| Crystal | Space group | expt. | Functional | Remark | Formation energy from the elements [eV atom⁻¹] |
|---|---|---|---|---|---|
| HfTaWMo | No. 6 | - | r2SCAN+rVV10 | - | 0.03 |
| Na2SrOsO6 | Fm-3m | - | DFT (r2SCAN) | - | -1.64 |
| MgY2Cu | No. 123 | - | OFR2 | - | -0.16 |
| AgAuSn4 | P4/mmm | - | DFT (LDA) | - | -0.01 |
| Hg3Mg4Se7 | No. 146 | - | SOGGA | doubtful: it includes the strain energy of another functional's geometry | -0.71 |
| Be2CdS2Se | Cmc21 | - | DFT (PBEsol) | - | -0.86 |
| MoPtAl2 | No. 123 | - | DFT (r2SCAN) | - | -0.61 |
| Sc3RuAg2 | No. 123 | - | hybrid DFT (HSE06) | doubtful: it includes the strain energy of another functional's geometry | -0.50 |
| YZnNS | No. 166 | - | r2SCAN+D3(BJ) | - | -1.11 |
| PbCd5S6 | No. 146 | - | optPBE-vdW | - | -0.68 |
| BaAs3 | No. 12 | - | DFT (r2SCAN) | - | -0.79 |
| BeZn2STe2 | No. 186 | - | PBEsol+D3(BJ) | - | -0.46 |
| W2C | No. 140 | W2C (hexagonal): formation enthalpy -26.4 kJ/mol (298 K) | TM | - | 0.32 |
| NiCoS2 | P-4m2 | - | rVV10 | not the ground state | -0.39 |
| Co2RhAl | P4/mmm | - | PET-OMat-S (machine-learned potential) | - | -0.29 |
| MnGa2S4 | No. 164 | - | r2SCAN+rVV10 | not the ground state | -0.97 |
| Li2TlGaTe4 | No. 82 | - | DFT (PBEsol) | - | -0.49 |
| MgMoCl6 | No. 148 | - | DFT (PBEsol) | - | -1.23 |
| Cu2HgBr2ClI | No. 1 | - | DFT (r2SCAN) | - | -0.54 |
| Sc3AuO6 | P-1 | - | SOGGA11 | doubtful: it includes the strain energy of another functional's geometry | -2.21 |
| In3NO3 | No. 166 | - | DFT (LDA) | doubtful: it includes the strain energy of another functional's geometry | -1.44 |
| Y2CuAu | No. 225 | - | MS-PBEl | - | -0.62 |
| Ni2CuAl | No. 123 | Ni2CuAl (alloy, Pm-3m): formation enthalpy -155.6 kJ/mol, or -0.4032 eV/atom (high-temperature direct reaction calorimetry) | r2SCAN-L | - | -0.39 |
| Y2CuAgC | No. 123 | - | DFT (PBEsol) | - | -0.23 |